Calculated properties

Formula; Symmetry; Case; measured; Theory; Remark; Result
SnTiSe4; C2/m; +2.4% (100) biaxial strain; -; LDA; -; volume 23.0 Å³/atom
Ag4O3; I41/amd; -; -; HSE06; -; volume 16.4 Å³/atom
CaAg2Te2; P-3m1; -; -; vdW-DF3-opt2; -; bulk modulus 48 GPa
Al2SbAs; P4/mmm; uniaxial [110] strain of +2.4%; -; PBEsol; -; volume 21.0 Å³/atom
L12 SnPd3; Pm-3m; -1.5% (111) biaxial strain; -; PBEsol; without LO-TO splitting; highest zone-center phonon frequency 223 cm-1
BaCaBiH; P-6m2; -; -; B1WC; -; volume 28.3 Å³/atom
3R-InSe; -; +1.2% (0001) biaxial strain; "InSe (R3m): electron mobility 1390 cm²/(V s) (3.2e+14 carriers per cm³, in the basal plane, 295 K, Hall mobility, Hall effect); unstrained InSe (phase not stated): hole mobility 5 cm²/(V s)"; PBEsol on HSE06 bands+SOC; -; "electron mobility at 300 K (mean over directions) 1118 cm²/(V s); electron mobility at 300 K (in the strained plane, on average) 917.0 cm²/(V s); electron mobility at 300 K (normal to the strained plane) 1520 cm²/(V s); hole mobility at 300 K (mean over directions) 158.8 cm²/(V s); hole mobility at 300 K (in the strained plane, on average) 53.67 cm²/(V s); hole mobility at 300 K (normal to the strained plane) 369.2 cm²/(V s)"
BiSbIn2O6; Pmn21; +2% uniaxial strain along [001]; -; r²SCAN; -; static dielectric constant 29.4
SrCaAg2P2; P-3m1; -; -; HSE06; -; computed smallest direct gap 0.888 eV
SnS2; Pa-3; -; -; PBEsol; -; volume 25.4 Å³/atom
Bi4Al3Ga; P-4m2; -; -; PBEsol; -; "lowest optical phonon at the zone centre (negative if imaginary) 33.29 cm⁻¹; mean lattice thermal conductivity at 300 K 12.51 W/(m K); lattice thermal conductivity across the c axis at 300 K 12.70 W/(m K); lattice thermal conductivity along the c axis at 300 K 12.15 W/(m K); mean lattice thermal conductivity at 300 K with a single isotope of each element 12.54 W/(m K)"
Zn2CuZr3; P4/mmm; in the Ti3CuZn2 lattice; -; HSE06; -; density of states within about 0.2 eV of the Fermi level 0.582 states/eV per atom
Os2SrO6; P-31m; +1.5% (0001) biaxial strain; -; LDA; -; volume 13.4 Å³/atom
BiLi2RbBr3Cl3; P1; +1% (100) biaxial strain; -; MS-PBEl; -; computed smallest direct gap 3.932 eV
Sn2InFe3; P6/mmm; -; -; WC; not the ground state; "density of states within about 0.2 eV of the Fermi level 0.586 states/eV per atom; spin polarisation near the Fermi level -26.85 %; largest spin moment on one atom 2.073 μB"
TiMg2GeO6; C2/m; -; -; SevenNet-l3i5 (machine-learned potential); without LO-TO splitting; highest zone-center phonon frequency 680 cm-1